Calculated properties

r2SCAN+U predicts that MnVO3 (Cc, no. 9) has an atomic volume of 10.4 A^3/atom.
DFT-HSE06 gives Cs4PtSn4 (P42/n) a computed energy gap of 0.88 eV.
G0W0 from r2SCAN, before the exciton gives NaScP2Se6 (P-31c, no. 163) a computed fundamental gap from G0W0 without electron–hole interaction of 3.59 eV.
DFT-r2SCAN predicts that magnesium (I4/mmm, no. 139) has a formation energy of 0.03 eV per atom.
DFT-r2SCAN gives YTa3C4 (P4/mmm) a compression modulus of 274 GPa.
HSEsol gives TlAl3Te5 (Cm, no. 8) a computed energy gap of 1.46 eV.
DFT-r2SCAN predicts that Cr2V3Se6 (P312) has a density of 5.84 g/cm³, an energy above the convex hull of competing phases of 41 meV/atom and a crystal binding energy relative to isolated atoms of 4.22 eV per atom.
DFT-r2SCAN gives Sr5Mn2Sn2Te3 (I4/mmm, no. 139) a computed energy gap of 0.12 eV.
DFT-PBE predicts that La4Pt3 (I-43d, no. 220) has an atomic volume of 27.6 A^3/atom.
r2SCANh predicts that cubic perovskite strontium germanate has a computed energy gap of 1.98 eV. Experiment gives it a band gap of 2.7 eV (cubic perovskite).
DFT-PBE gives Mn2GeSe4 (P-42m, no. 111) a largest local moment of 3.92 μ_B, a Js of 0.00 T and a min(E_non-FM) − EFM of -170 meV per magnetic atom.
DFT-r2SCAN predicts that Ba3TiTc2O9 (P-3m1, no. 164) has a density of 6.82 g/cm³, an energy above the convex hull of competing phases of -4 meV/atom and a crystal binding energy relative to isolated atoms of 6.01 eV per atom.
DFT-PBE predicts that beta-V2O(PO4) (I4_1/amd, no. 141) has a density of 3.89 g/cm³, an energy above the convex hull of competing phases of 33 meV/atom, a crystal binding energy relative to isolated atoms of 5.89 eV per atom and a density of states at the Fermi level of 0.71 per eV per atom.
r2SCAN+rVV10 predicts that CuTaNbSe4 (P2/m, no. 10) has a magnetic moment per atom of 0.00 μ_B/atom.
DFT-HSE06 gives Ba4As2O (I4mm, no. 107) a computed minimum direct band gap of 1.26 eV, a density of 5.15 g/cm³ and an energy above the convex hull of competing phases of -15 meV/atom.
r2SCAN+D3 gives europium telluride (F-43m, no. 216) a density of 4.79 g/cm³ and an energy above the convex hull of competing phases of 412 meV/atom. When EuTe (rock salt, Fm-3m) is measured, the density is 6.45 g/cm³.
rev-vdW-DF2 predicts that thallium(I) oxide (P-4m2, no. 115) has a computed energy gap of 0.00 eV.
DFT-r2SCAN predicts that Pd3B (Pnma, no. 62) has a magnetic moment per atom of 0.00 μ_B/atom.
r2SCANh gives K6VAsTe3 (P63mc) a magnetic moment per atom of 0.18 μ_B/atom.
r2SCAN+D4 predicts that NH4GeBr3 (R3m, no. 160) has an atomic volume of 19.8 A^3/atom.
DFT-HSE06 predicts that ZrSnSe3 (Pnma, no. 62) has a computed minimum direct band gap of 1.19 eV. Experiment gives it a band gap of 1.0 eV (orthorhombic needle-like phase, single crystal, 300 K, spectroscopic ellipsometry).
DFT-r2SCAN predicts that La2RuRhGe2 (P-4m2) has a magnetic moment per atom of 0.00 μ_B/atom.
an optimally tuned hybrid (PBE-based, with a spin-orbit correction) gives RhNbO4 (Cmm2, no. 35) a computed Eg,dir − Eg,fund (OT hybrid functional) of 0.10 eV.
DFT-r2SCAN predicts that hafnium dihydride (Pnma, no. 62) has a magnetic moment per atom of 0.00 μ_B/atom.
PBE force theorem, Monte Carlo predicts that Ca2CoO4 (I4/mmm, no. 139) (transition: Néel) has an antiferromagnetic ordering temperature T_N (force theorem) of 324 K.
r2SCANh predicts that Li5SbSe4 (Immm, no. 71) has a computed minimum direct band gap of 2.03 eV, a computed band gap with SOC of 1.59 eV, a density of 3.70 g/cm³ and an energy above the convex hull of competing phases of 64 meV/atom.
r2SCAN+rVV10 predicts that Mn2ScO5(OH) (Cm, no. 8) has a density of 4.52 g/cm³, an energy above the convex hull of competing phases of -4 meV/atom and a crystal binding energy relative to isolated atoms of 5.46 eV per atom.
DFT-HSE06 gives LiScS2 (Pm, no. 6) a computed minimum direct band gap of 2.13 eV.
DD-r2SCANH with spin-orbit coupling gives CsPt2O3 (P-3m1, no. 164) a computed energy gap of 2.50 eV.
DFT-r2SCAN gives Na2CoO3 (Cmc2_1, no. 36) a largest local moment of 2.80 μ_B, a Js of 0.00 T and a min(E_non-FM) − EFM of -308.4 meV per magnetic atom.
DFT-r2SCAN gives Co2Pt (Cmcm) an atomic volume of 12.4 A^3/atom.
PBE linear response gives YCo5 (P6/mmm, no. 191) (transition: Curie) a θCW (linear response) of 1466 K and a spin-wave bandwidth (linear response) of 813 meV.